{"formula": "sodium orthothiostannate", "sg": "P-421c", "xc": "r2SCAN+rVV10", "volume [Å³/atom]": 23.2}
{"formula": "Rb2HfTe3", "sg": "Cmc21", "xc": "GGA-PBE", "volume [Å³/atom]": 43.9}
{"formula": "HoAu4", "sg": "Pnma", "xc": "GGA-PBE", "volume [Å³/atom]": 19.6, "expt.": "HoAu4 (I4/m): volume 18.48 Å³/atom (diffraction)"}
{"formula": "CsHgGaF6", "sg": "Pmmm", "xc": "r2SCAN+rVV10", "volume [Å³/atom]": 19.5}
{"formula": "Zr2N2S", "sg": "P-3m1", "xc": "r2SCAN+rVV10", "volume [Å³/atom]": 14.5, "expt.": "volume 14.43 Å³/atom (diffraction)"}
{"formula": "ilmenite-type magnesium metagermanate", "sg": "R-3", "xc": "GGA-PBE", "volume [Å³/atom]": 10.1, "expt.": "volume 9.67 Å³/atom (diffraction)"}
{"formula": "La2Pt4Bi", "sg": "P4/mmm", "xc": "GGA-PBE", "volume [Å³/atom]": 23.4}
{"formula": "Ti2MoB4", "sg": "Pmm2", "xc": "r²SCAN", "volume [Å³/atom]": 9.5}
{"formula": "lanthanum tritelluride", "sg": "Cmcm", "xc": "optB86b-vdW", "volume [Å³/atom]": 32.0}
{"formula": "alpha-sodium hexahydroaluminate", "xc": "r²SCAN", "volume [Å³/atom]": 11.2, "expt.": "volume 11.48 Å³/atom (diffraction)"}
{"formula": "B-Ta2O5", "sg": "C2/c", "xc": "r²SCAN", "volume [Å³/atom]": 12.0, "expt.": "Ta2O5 (Pmmm): volume 12.73 Å³/atom (diffraction)"}
{"formula": "CsInBr2", "sg": "Amm2", "xc": "r²SCAN", "volume [Å³/atom]": 37.7}
{"formula": "MgZrN2", "sg": "R-3m", "xc": "GGA-PBE", "volume [Å³/atom]": 11.6}
{"formula": "Nb2Ni3Si Laves phase", "xc": "GGA-PBE", "volume [Å³/atom]": 13.1}
{"formula": "Rb2Pt3Se4", "sg": "R-3m", "xc": "HSEsol", "volume [Å³/atom]": 28.9}
{"formula": "CsPaCl6", "sg": "P-31c", "xc": "r2SCAN+rVV10", "volume [Å³/atom]": 34.4}
{"formula": "PaMg2", "sg": "I4/mmm", "xc": "r²SCAN", "volume [Å³/atom]": 23.5}
{"formula": "FeSbO3", "sg": "C2/c", "xc": "r²SCAN", "volume [Å³/atom]": 15.2}
{"formula": "V2AlB6", "sg": "P6/mmm", "xc": "GGA-PBE", "volume [Å³/atom]": 8.1}
{"formula": "LiMnCrCl6", "sg": "P312", "xc": "r²SCAN", "volume [Å³/atom]": 21.5}
{"formula": "Pt6Ge", "sg": "P4/mmm", "case": "spin-paired calculation", "xc": "r²SCAN", "volume [Å³/atom]": 15.9}
{"formula": "LiBO2", "sg": "R-3m", "xc": "r2SCANh", "volume [Å³/atom]": 10.2, "expt.": "LiBO2 (P21/c): volume 9.26 Å³/atom (diffraction)"}
{"formula": "UIrPN", "sg": "P4/nmm", "xc": "r²SCAN", "volume [Å³/atom]": 15.3}
{"formula": "hexagonal MnPtGa", "xc": "r²SCAN", "volume [Å³/atom]": 15.1, "expt.": "volume 15.08 Å³/atom (diffraction)"}